| Formula | Symmetry | System | Theory | Remark | Result | measured |
|---|---|---|---|---|---|---|
| Fe$_{2}$SeTe | P4mm | -3.6% biaxial strain in the (001) plane | rev-vdW-DF2 | - | volume 18.7 Å³ per atom | - |
| GeSc2Se2Te2 | Imm2 | - | PBEsol | - | volume 25.3 Å³ per atom | - |
| LiInOTe | Pmm2 | - | PBEsol | doubtful: it includes the strain energy of another functional's geometry | formation enthalpy -0.93 eV per atom | - |
| Zn2PCl | - | sheet, on the lattice of Zn2PBr | PBEsol | doubtful: the gap is so narrow that the bands may be crossed or inverted | calculated electronic band gap 0.06 eV | - |
| HfNb$_{2}$CN$_{2}$ | P3m1 | -1.5% biaxial strain in the (0001) plane | LDA | - | volume 10.7 Å³ per atom | - |
| NaCl | - | - | PBE | - | one-third of the trace of the high-frequency dielectric tensor 2.483; directionally averaged long-wavelength refractive index 1.576; optical anisotropy Δn (n$_{e}$ − n$_{o}$) 0.000 | electronic permittivity = 2.3 (NaCl type), refractive index = 1.54 (visible) |
| Na$_{2}$CdSn | P6$_{3}$/mmc | - | PET-OMat-S (machine-learned potential) | - | lowest q = 0 optical phonon frequency ν$_{opt}$ (minus sign if imaginary) 17.01 1/cm | - |
| InGaTe$_{2}$ | I222 | +1% biaxial strain in the (100) plane | PBE | - | volume 31.4 Å³ per atom | - |
| LaZnPO | P4/nmm | - | PBE | - | electron effective mass 0.26 m_0 | - |
| AlAsO4 | P3221 | - | SevenNet-l3i5 (machine-learned potential) | - | volume 14.5 Å³ per atom | volume = 13.63 Å³/atom (293 K, diffraction) |
| wurtzite AlSb | - | - | MACE-MPA-0+D3(BJ) (machine-learned potential) | without LO-TO splitting | highest Γ-point phonon frequency 294 1/cm | AlSb (F-43m): highest zone-centre phonon = 319 cm⁻¹ (infrared reststrahlen reflectivity) |
| Hf3Ti4N7 | Immm | - | LDA | - | near-Fermi-level density of states (DOS, window half-width ≈ 0.4 eV) 0.388 states/eV per atom | - |